First-principles data

r2SCAN gives Hf2Zr7TlC8Sb [R3m] a formation energy from the elements of -0.90 eV/atom. HSE06+D3 gives RbNaLiCuTe2 [P3m1] a formation energy from the elements of -0.94 eV/atom. HSE06 gives InS [Pnnm] a calculated E_g^dir of 2.65 eV, a volumetric mass density of 4.77 g/cm^3 and a formation energy with respect to competing phases of 18 meV/atom. Measurements on it find a smallest direct gap of 2.58 eV (orthorhombic, single crystal, 10 K, optical absorption) and a density of 5.2 g/cm³ (orthorhombic, 298 K). r2SCAN+rVV10 gives the (010) surface of silver tricyanomethanide [Ima2] an EA (semi-local DFT) of 2.52 eV and a semilocal IP of 6.19 eV. r2SCAN gives Mg3V7C8 [I4/m] a G of 130 GPa and an elastic modulus (E) of 317 GPa. r2SCAN predicts that LiReO3 [Pccn] has a volumetric mass density of 8.75 g/cm^3, a formation energy with respect to competing phases of 96 meV/atom, an E_coh of 5.35 eV/atom and a DOS at the Fermi level of 0.22 per eV per atom. r2SCAN+D4 gives TaMoTe4 [Pmn2_1] a formation energy from the elements of -0.36 eV/atom. HSE06 predicts that AgBF4 [I-4] has a calculated energy gap of 5.19 eV. HSE06+D3 predicts that CaSnTe2 [P4/nmm] has a magnetization M of 0.00 μ_B/atom. r2SCAN predicts that the (10-11) surface of Hf3TaWSi3N [P-6c2] has an E_surf of 2.37 J/m2. r2SCAN gives magnesium bromide [P-31m] a compression modulus of 40 GPa. r2SCAN predicts that Heusler Ni2TiAl has a formation energy from the elements of -0.64 eV/atom. r2SCANh gives LiCuMgSiS4 [Pc] a volume of 19.5 A^3/atom. r2SCAN gives Ti10GaSb6 [P-31m] a formation energy from the elements of -0.58 eV/atom. r2SCAN+U gives V_O (q = 0) in Sr9Fe5WO21 [Cm] a net magnetic moment of the vacancy supercell relative to the pristine supercell of 1.73 μ_B. optB88-vdW predicts that Li2H4TeO6 [C2/m] has a formation energy from the elements of -1.40 eV/atom.